crystal  symmetry  case  method  remark  result  observed
Mn15Co  #221  -  PET-OMat-S (machine-learned potential)  -  lowest optical phonon at the zone centre (negative if imaginary) -58.42 cm⁻¹  -
Ti2PtNiSi4  Pm  +1% biaxial strain in the (010) plane  DFT (PBE)  -  volume 14.6 Å³ per atom  -
CoNiTi2O6  #146  +2.4% [0001] uniaxial strain  DFT (PBEsol)  not the ground state  net moment 0.50 μB per atom  -
Ca2TiVO6  P4/mmm  at 1.5 GPa  DFT (PBEsol)  doubtful  density of states at the Fermi level 0.268 states/eV per atom; largest spin moment on one atom 0.324 μB  -
AlB3N4  #44  -  PBE+D3(BJ)  -  lattice constant a 2.640 Å; lattice constant b 12.67 Å; lattice constant c 4.707 Å; density 2.434 g/cm³; mean distance to the nearest neighbour 1.500 Å; shortest distance from Al to its first shell of neighbours 1.661 Å  -
Ti7Nb2  #187  -  DFT (PBE)  -  density of states within about 0.2 eV of the Fermi level 1.303 states/eV per atom  -
rock-salt indium arsenide  #225  -  DFT-LDA  -  volume 22.2 Å³ per atom  InAs (F-43m): volume = 27.79 Å³/atom (diffraction)
Mg2GeSiN4  Pc  -  DFT (r2SCAN)  doubtful: it includes the strain energy of another functional's geometry  energy of formation -1.09 eV per atom  -
ordered CuGa0.5Al0.5O2  #164  -  SevenNet-l3i5+D3(BJ) (machine-learned potential)  -  elastic constant C44 29.78 GPa; Poisson's ratio (Hill average) 0.332; longitudinal speed of sound in a polycrystal 6.718 km/s; transverse speed of sound in a polycrystal 3.373 km/s; elastic Debye temperature 514.2 K  -
Al2B2SbP3  #42  -  DFT (PBE)  -  theoretical band gap 0.00 eV  -
cubic potassium germanium iodide  -  -  WC  -  hole mass (harmonic mean over directions) 0.037 m_e  -
BaPt3O6  #65  -  vdW-DF  -  theoretical band gap 0.00 eV  -
PbSi3C  #12  -  rev-vdW-DF2  -  volume 18.5 Å³ per atom  -
ordered ScIn0.5Ga0.5Se3  #187  -  MACE-MPA-0 (machine-learned potential)  -  volume 26.2 Å³ per atom  -
TaZr3Si2Ge2  #6  -  PET-MAD-S 1.6 (machine-learned potential)  -  energy of formation -0.75 eV per atom  -
ScLuO3  #156  -  GW (G0W0@PBE)  doubtful: the result may have an error that comes from the set-up or the analysis  theoretical smallest direct gap 4.563 eV  -
C3Si  #115  -1% equibiaxial strain in (001)  hybrid DFT (HSE06)  -  theoretical band gap 2.06 eV  -
ordered W0.25Mo0.75Se2  #187  strained +3% in shear between [0001] and [11-20]  PBE0  -  theoretical smallest direct gap 2.569 eV  -
InGaAlSb3  #1  P1 ordering, 62% unlike pairs  PET-OMAD-S (machine-learned potential)  -  longitudinal speed of sound in a polycrystal 3.853 km/s; transverse speed of sound in a polycrystal 2.133 km/s; elastic Debye temperature 226.0 K  -
Sr2TiCrO6  P4/mmm  -  SevenNet-0 (machine-learned potential)  -  elastic constant C44 79.16 GPa  -
ZrNb2N3  #139  -  DFT (PBEsol)  -  density of states within about 0.2 eV of the Fermi level 0.406 states/eV per atom  -
hexagonal barium titanate  #194  -  rigid-ion Morse (force field)  -  volume 13.3 Å³ per atom  volume = 13.21 Å³/atom (296 K, diffraction)
Al3Zn  #221  -  AM05  -  lowest optical phonon at the zone centre (negative if imaginary) 154.9 cm⁻¹  -
ScBN2  #156  -  DFT (PBEsol)  without LO-TO splitting  top optical phonon 1181 cm⁻¹  -